Experimentally, AuIn2 (Fm-3m) has a Debye temperature of 187 K (CaF2 type, calorimetric, extrapolated to 0 K). We ran SCAN on blue gold (AuIn2) and found that its compressional wave velocity vp is 3.43 km/s, its shear wave velocity is 1.64 km/s and its ΘD is 194 K.

Experimentally, La2O2(SO4) (C2/c) has a Debye temperature of 360 K (powder, calorimetric, common value for Y, La, Eu compounds, ±50 K). We ran r2SCAN on La2O2(SO4) (space group C2/c) and found that its compressional wave velocity vp is 5.53 km/s, its shear wave velocity is 2.76 km/s and its ΘD is 382 K.

Experiment gives Nd2Zr2O7 (Fd-3m) a Debye temperature of 514 K (pyrochlore, powder, calorimetric, heat capacity). When pyrochlore Nd2Zr2O7 is calculated with r²SCAN+D4, the compressional wave velocity vp is 6.93 km/s, the shear wave velocity is 3.88 km/s and the ΘD is 535 K.

In experiments on AlSb (F-43m), the longitudinal speed of sound is 4.91 km/s, the transverse speed of sound is 2.84 km/s and the Debye temperature is 292 K. We ran BEEF-vdW on B3 AlSb and found that its compressional wave velocity vp is 4.63 km/s, its shear wave velocity is 2.68 km/s and its ΘD is 282 K.

We ran revTPSS on CrP4 (space group C2/c) and found that its compressional wave velocity vp is 8.32 km/s, its shear wave velocity is 5.22 km/s and its ΘD is 691 K.

When Ti3AlC2 (P63/mmc) is measured, the longitudinal speed of sound is 8880 m/s (312 MAX phase), the transverse speed of sound is 5440 m/s, or 5.44 km/s (312 MAX phase) and the Debye temperature is 758 K (312 MAX phase, from elastic constants). When Ti3AlC2 (space group P6_3/mmc) is calculated with revPBE+D3, the compressional wave velocity vp is 9.13 km/s, the shear wave velocity is 5.72 km/s and the ΘD is 816 K.

Experiment gives RuIn3 (P42/mnm) a Debye temperature of 258 K (single crystal, calorimetric, specific heat). We ran LAK on RuIn3 (space group P42/mnm) and found that its compressional wave velocity vp is 4.32 km/s, its shear wave velocity is 2.51 km/s and its ΘD is 287 K.

When ZnSb (Pbca) is measured, the longitudinal speed of sound is 3.912 km/s (300 K, Hill average of the ultrasonic elastic constants of Balazyuk et al.), the transverse speed of sound is 2.245 km/s (300 K, Hill average of the ultrasonic elastic constants of Balazyuk et al.) and the Debye temperature is 248 K (orthorhombic ZnSb, single crystal, calorimetric, heat capacity). When orthorhombic ZnSb (space group Pbca) is calculated with optB88-vdW, the compressional wave velocity vp is 3.73 km/s, the shear wave velocity is 2.14 km/s and the ΘD is 240 K.

Experimentally, Ti3Ir (Pm-3n) has a Debye temperature of 238 K (calorimetric, specific heat). When A15 Ti3Ir (space group Pm-3n) is calculated with revPBE+D3, the compressional wave velocity vp is 4.88 km/s, the shear wave velocity is 1.67 km/s and the ΘD is 230 K.

In the lab, Mo2BC (Cmcm) shows a Debye temperature of 529 K (complex orthorhombic, calorimetric, nominal composition). We ran revPBE on Mo2BC (space group Cmcm) and found that its compressional wave velocity vp is 8.07 km/s, its shear wave velocity is 4.64 km/s and its ΘD is 699 K.

In the lab, Bi2Te3 (R-3m) shows a longitudinal speed of sound of 2.8 km/s (polycrystal, 300 K, resonant ultrasound), a transverse speed of sound of 1.55 km/s (polycrystal, 300 K, resonant ultrasound) and a Debye temperature of 162 K (calorimetric, low-temperature specific heat). When rhombohedral Bi2Te3 (space group R-3m) is calculated with optB86b-vdW, the compressional wave velocity vp is 2.65 km/s, the shear wave velocity is 1.55 km/s and the ΘD is 150 K.

In the lab, LaNiC2 (Amm2) shows a Debye temperature of 450 K (orthorhombic Amm2, ceramic, calorimetric, specific heat). When LaNiC2 (space group Amm2) is calculated with vdW-DF-cx, the compressional wave velocity vp is 6.15 km/s, the shear wave velocity is 3.50 km/s and the ΘD is 482 K.

Measurements on GaS (P63/mmc) find a Debye temperature of 215 K (hexagonal). We ran PBEsol on beta-GaS and found that its compressional wave velocity vp is 3.31 km/s, its shear wave velocity is 1.99 km/s and its ΘD is 171 K.

Experiment gives Mg2Pb (Fm-3m) a Debye temperature of 275 K (from elastic constants, from measured elastic constants). We ran r2SCAN on antifluorite Mg2Pb and found that its compressional wave velocity vp is 4.02 km/s, its shear wave velocity is 2.48 km/s and its ΘD is 273 K.

In experiments on Ti3SiC2 (P63/mmc), the longitudinal speed of sound is 9.19 km/s (at room temperature, by resonant ultrasound spectroscopy, on a polycrystal), the transverse speed of sound is 5570 m/s (312 MAX phase) and the Debye temperature is 700 K. We ran revPBE+D3 on α-Ti3SiC2 and found that its compressional wave velocity vp is 9.43 km/s, its shear wave velocity is 5.83 km/s and its ΘD is 848 K.

Measurements on EuO (Fm-3m) find a Debye temperature of 353 K. When EuO (space group Fm-3m) is calculated with BLYP, the compressional wave velocity vp is 4.49 km/s, the shear wave velocity is 2.66 km/s and the ΘD is 341 K.

In the lab, CuGaSe2 (I-42d) shows a Debye temperature of 280 K (chalcopyrite). When chalcopyrite CuGaSe2 (space group I-42d) is calculated with optB88-vdW, the compressional wave velocity vp is 4.27 km/s, the shear wave velocity is 2.26 km/s and the ΘD is 263 K.

Measurements on CuInS2 (I-42d) find a Debye temperature of 273 K (calorimetric, low-temperature heat capacity). When chalcopyrite CuInS2 (space group I-42d) is calculated with MS2, the compressional wave velocity vp is 4.72 km/s, the shear wave velocity is 2.30 km/s and the ΘD is 275 K.

Experiment gives LuNiC2 (monoclinic CDW superstructure, Cm) a Debye temperature of 500 K (single crystal, calorimetric, low temperature specific heat). We ran revPBE on LuNiC2 (space group Amm2) and found that its compressional wave velocity vp is 5.58 km/s, its shear wave velocity is 3.24 km/s and its ΘD is 464 K.

As measured, Nb3Sn (Pm-3n) has a Debye temperature of 228 K (A15, calorimetric, specific heat). We ran vdW-DF3-opt2 on A15 Nb3Sn (space group Pm-3n) and found that its compressional wave velocity vp is 4.93 km/s, its shear wave velocity is 1.94 km/s and its ΘD is 247 K.

In experiments on Tc (P63/mmc), the longitudinal speed of sound is 6220 m/s (hcp, polycrystal, 298 K), the transverse speed of sound is 3270 m/s (hcp, polycrystal, 298 K) and the Debye temperature is 411 K (A3). We ran optB86b-vdW on hcp Tc (space group P6_3/mmc) and found that its compressional wave velocity vp is 6.65 km/s, its shear wave velocity is 3.55 km/s and its ΘD is 486 K.

In experiments on Y2O3 (Ia-3), the longitudinal speed of sound is 6.66 km/s (cubic, polycrystal, 298 K, resonance), the transverse speed of sound is 3.609 km/s (cubic, polycrystal, 298 K, resonance) and the Debye temperature is 460 K (approximate). When bixbyite Y2O3 is calculated with revPBE, the compressional wave velocity vp is 6.60 km/s, the shear wave velocity is 3.55 km/s and the ΘD is 473 K.

When HgSe (F-43m) is measured, the Debye temperature is 152 K (zinc blende, from elastic constants). When zinc-blende HgSe is calculated with BLYP, the compressional wave velocity vp is 2.71 km/s, the shear wave velocity is 1.37 km/s and the ΘD is 140 K.

As measured, Pd2HfAl (Fm-3m) has a Debye temperature of 182 K (polycrystal, calorimetric, T³ term of the low-temperature heat capacity). We ran revPBE on Heusler Pd2HfAl (space group Fm-3m) and found that its compressional wave velocity vp is 4.10 km/s, its shear wave velocity is 1.35 km/s and its ΘD is 178 K.